crystal; symmetry; theory; cell volume per atom [Å3/atom]; experimental value
ZnTcSc₂; P4/mmm; r2SCAN; 18; -
SnZnAg₂O₄; Pna2₁; r2SCAN+rVV10; 14; -
AuBaSi; P6̄m2; PBEsol; 26; -
Bi₂TeI; R3̄m; optB86b-vdW; 37; -
delta-uranium trioxide; -; r2SCAN+rVV10; 18; volume 18.06 Å³/atom (diffraction)
Hg₂PbS₃; C2; HSE06+D3; 24; -
Ag₃Sr₂Sb; P6̄m2; r2SCAN; 28; -
potassium hexafluoroaurate (KAuF₆); R3̄; r2SCAN; 15; KAuF6 (R-3m): volume 14.83 Å³/atom (diffraction)
potassium hexafluoroarsenate (KAsF₆); R3̄; r2SCAN; 14; volume 14.17 Å³/atom (291 K, diffraction)
NbScMg₂O₆; R3; PBEsol; 11; -
ReInNa₂O₆; P2₁/c; r2SCAN; 12; -
Ca₂LiNaCl₆; R3; r2SCAN; 25; -
CaNa₄Sb₂; R3̄m; r2SCAN+rVV10; 28; -
CrAuS₄; P2/m; HSE06; 20; -
Co₂TeO₆; P3̄1m; r2SCAN+U; 9; -
ScTa2C2N; P4/nmm; r2SCAN+rVV10; 11; -
BaFrP; P4/nmm; r2SCAN+rVV10; 42; -
AlGaI₂Cl₂; Fmm2; r2SCAN+D4; 35; -
Mg2Zn3Ge4P9; C2; r2SCAN; 21; -
Zn₃LiSbSe₂; Imm2; HSE06; 23; -
NaCl-type cadmium selenide; -; HSE06+D3; 22; CdSe (P63mc): volume 28.05 Å³/atom (diffraction)
massicot (lead(II) oxide); -; r2SCAN; 20; volume 19.08 Å³/atom (diffraction)
D022 titanium trialuminide; -; PBEsol; 16; -
BiSn₂K₂As; Pmn2₁; r2SCAN; 35; -